Simulation summary

GaAlS<sub>2</sub>Se in Cm, #8, (100) in-plane biaxial strain of -0.5% by PBEsol => average volume per atom 22 A^3/atom
Nb<sub>6</sub>PtAg in Pm-3, #200 by PBEsol => average volume per atom 17 A^3/atom
ZrNbSn in I4/mmm, #139, (110) in-plane biaxial strain of +1% by MACE-MPA-0 (machine-learned potential) => average volume per atom 22 A^3/atom
Zn<sub>3</sub>AlO<sub>4</sub> in I-42m, #121 by LDA => average volume per atom 11 A^3/atom
Ir<sub>3</sub>Ge in I4/mcm, #140 by PBEsol => average volume per atom 14 A^3/atom
AgCuCdSiTe<sub>4</sub> in I-4, #82, (110) in-plane biaxial strain of +1% by PBEsol => average volume per atom 29 A^3/atom
Ta2HfC2Si in I4mm by r²SCAN+SOC => average volume per atom 14 A^3/atom
Ir<sub>2</sub>CuZn in P4mm, #99 by HSE06 => average volume per atom 14 A^3/atom
SrCd<sub>2</sub>SnSi in I4mm, #107 by PBEsol => average volume per atom 25 A^3/atom
SrCaIr4Ge4 in Cmmm, +0.5% biaxial strain in the (001) plane by SCAN => average volume per atom 18 A^3/atom
GeSiC2 in P-6m2, +0.5% uniaxial strain along [11-20] by rev-vdW-DF2 => average volume per atom 15 A^3/atom
ordered Si<sub>0.5</sub>Ge<sub>0.5</sub> in P3m1, #156, (0001) in-plane biaxial strain of +4.5% by r2SCAN => average volume per atom 23 A^3/atom
alpha-PbO2-type GeO<sub>2</sub> in Pbcn, #60, (001) in-plane biaxial strain of -1.5% by PBEsol => average volume per atom 9 A^3/atom; vs measured: unstrained GeO2 (P42/mnm): volume = 9.26 Å³/atom (diffraction)
AlPO4 in Cmcm by PBEsol => average volume per atom 10 A^3/atom; vs measured: AlPO4 (P3221): volume = 12.88 Å³/atom (298 K, diffraction)
CaLaAuCu in F-43m, #216 by LDA => average volume per atom 23 A^3/atom
ordered In<sub>0.2</sub>Ga<sub>0.6</sub>Al<sub>0.2</sub>As<sub>0.4</sub>Sb<sub>0.6</sub> in Cm, #8, at p = 1.5 GPa by PET-MAD-S 1.6 (machine-learned potential) => average volume per atom 27 A^3/atom
Ta<sub>2</sub>RuNi in P4/mmm, #123 by r2SCAN => average volume per atom 15 A^3/atom
VWIrAu in Pmmm by PET-OMat-S (machine-learned potential) => average volume per atom 15 A^3/atom
ZrTa<sub>2</sub>AlC<sub>2</sub> in P6<sub>3</sub>mc, #186 by r2SCAN => average volume per atom 14 A^3/atom
PtZnSi<sub>4</sub>N<sub>4</sub> in P4<sub>2</sub>/mcm, #132 by r2SCAN => average volume per atom 29 A^3/atom
Ge2Si5C in Pmm2 by LDA => average volume per atom 17 A^3/atom
Pt<sub>3</sub>Cd<sub>2</sub>Cu in P-3m1, #164 by LDA => average volume per atom 15 A^3/atom
ordered Si<sub>0.5</sub>Sn<sub>0.25</sub>Ge<sub>0.25</sub> in Cc, #9, -2% [001] uniaxial strain by PBEsol => average volume per atom 24 A^3/atom
Hf3TaP in Pm-3m by WC => average volume per atom 21 A^3/atom